{"formula": "YHfIr2", "sg": "P4/mmm", "xc": "PBEsol", "B_0 [GPa]": 170}
{"formula": "Ba2RuZnO6", "sg": "No. 225", "xc": "PBEsol", "remark": "not the ground state", "B_0 [GPa]": 142}
{"formula": "Y3GaO6", "sg": "No. 146", "xc": "r2SCAN", "B_0 [GPa]": 156}
{"formula": "Hf2AlO", "sg": "No. 194", "xc": "PBEsol", "B_0 [GPa]": 160}
{"formula": "ordered In0.6Al0.4P0.8Sb0.2", "sg": "No. 160", "xc": "PBEsol", "remark": "without LO-TO splitting", "top zone-centre optical mode [1/cm]": 425}
{"formula": "MgSc2Se4", "sg": "R-3m", "experimental value": "MgSc2Se4 (Fd-3m): band gap 2.3 eV (powder, optical absorption)", "xc": "M06-SX", "theoretical bandgap energy [eV]": 2.67}
{"formula": "B1 SiC", "experimental value": "SiC (cubic, beta, F-43m): formation enthalpy -65.3 kJ/mol (298.15 K)", "xc": "PBEsol", "formation energy [eV atom⁻¹]": 0.38}
{"formula": "HfTaNbC2", "sg": "No. 44", "case": "+2% biaxial strain in the (001) plane, other dimensions held", "xc": "MS-PBEl", "mean density of states in a window of roughly ±0.2 eV centred on E_F [states/eV per atom]": 0.317}
{"formula": "SrCO3", "sg": "No. 12", "case": "on the lattice of BaCO3", "experimental value": "unstrained SrCO3 (Pnma): refractive index 1.61 (at 589 nm)", "xc": "HSE06+BSE", "electron–hole binding energy of the lowest direct excitonic state [eV]": 1.840, "589 nm refractive index with excitonic contributions included": 1.694}
{"formula": "perovskite GdScO3", "case": "-1% uniaxial strain along [001]", "xc": "HSE06", "maximum site-projected spin moment [μ_B]": 6.928, "E_strained − E_unstrained [meV/atom]": 0.905, "uniaxial stress (tension positive) [GPa]": -2.299}
{"formula": "Al5P3BiSb", "sg": "R3m", "xc": "HISS", "theoretical E_g^dir [eV]": 0.896}
{"formula": "PtAu2Cu4", "sg": "No. 139", "xc": "MACE-MPA-0 (machine-learned potential)", "minimum optical phonon frequency ω_min at the Γ point (imaginary modes negative) [1/cm]": 45.97}
{"formula": "LaLuNb2O8", "sg": "I-4", "xc": "r²SCAN+rVV10", "remark": "doubtful", "hole effective mass m_h* harmonically averaged over directions [m₀]": 1.889}
{"formula": "TiIn3N4", "sg": "No. 6", "xc": "r2SCAN", "mass density [g/cc]": 6.205, "average nearest-neighbor distance ⟨d_NN⟩ [Å]": 2.048, "a-axis length [Å]": 5.646, "b [Å]": 3.474, "c-axis length [Å]": 6.117, "lattice parameter β (conventional cell) [degrees]": 90.28}
{"formula": "TiNb5", "sg": "Cmmm", "case": "at 7.5 GPa", "xc": "r2SCAN", "remark": "without LO-TO splitting", "top zone-centre optical mode [1/cm]": 234}
{"formula": "Ge3Si11", "sg": "R3m", "xc": "HSE06", "theoretical E_g^dir [eV]": 1.955}